MnP-type iron monophosphide (100) surface, 5.1 Å film; r²SCAN (remark: not the ground state; doubtful: it includes the strain energy of another functional's geometry); specific surface energy: 2.31 J/m²
TiPdGe (10-10) surface [P-62m], 15.1 Å film; optB88-vdW (remark: doubtful: it includes the strain energy of another functional's geometry); specific surface energy: 1.82 J/m²
CoNbO4 (100) surface [C2/m], 5.8 Å film; PBEsol+U (remark: doubtful: it includes the strain energy of another functional's geometry); specific surface energy: 0.96 J/m²
LaAgCu [P-6m2], (11-20) surface, 6.9 Å film; MACE-MPA-0 (machine-learned potential); specific surface energy: 0.87 J/m²
MnP-type palladium monosilicide (100) surface [Pnma], 5.6 Å film; r²SCAN (remark: doubtful: it includes the strain energy of another functional's geometry); specific surface energy: 1.62 J/m²
NaLaOSe (11-20) surface [R3m], 4.0 Å film; PBE+D3 (remark: doubtful: it includes the strain energy of another functional's geometry); specific surface energy: 0.63 J/m²
GeC [R-3m], (11-20) surface, 9.8 Å film; CHGNet 0.3.0 (machine-learned potential); specific surface energy: 0.40 J/m²
ScNbInC (10-10) surface [P63mc], 14.1 Å film; SevenNet-0 (machine-learned potential); specific surface energy: 1.66 J/m²
SrLaPd4As4 (010) surface [C2/m], 4.3 Å film; GGA-PBE (remark: doubtful: it includes the strain energy of another functional's geometry); specific surface energy: 0.85 J/m²
Pt [Fm-3m], (001) surface, 15.9 Å film; SevenNet-l3i5 (machine-learned potential); specific surface energy: 1.63 J/m²; vs lab value: Pt (Fm-3m): mean surface energy 2.49 J/m² (by extrapolating the liquid's surface tension to 0 K)
Rh2O3(II)-type indium(III) oxide (100) surface, 4.0 Å film; GGA-PBEsol; specific surface energy: 1.22 J/m²
tungsten mononitride (WN) [P63mc], (10-10)-oriented surface, 10.0 Å film; PET-OMat-S (machine-learned potential) (remark: doubtful: the cells may differ in a second way, such as a distortion that only some of them made, so their differences needn't come from the stated change); specific surface energy: 0.88 J/m²
CoNiSi4 [C2/m], (100) surface, 6.2 Å film; DFT-LDA (remark: doubtful: it includes the strain energy of another functional's geometry); specific surface energy: 1.58 J/m²
B1 zirconium carbide (001) surface, 7.1 Å film; GGA-PBE; specific surface energy: 1.61 J/m²; vs lab value: ZrC (Fm-3m): mean surface energy 0.9 J/m²
fcc rhodium metal (110) surface, 4.0 Å film; GGA-PBEsol; specific surface energy: 2.81 J/m²
diplatinum silicide (Pt2Si) [I4/mmm], (101)-oriented surface, 16.4 Å film; MACE-MPA-0 (machine-learned potential) (remark: doubtful); specific surface energy: 1.38 J/m²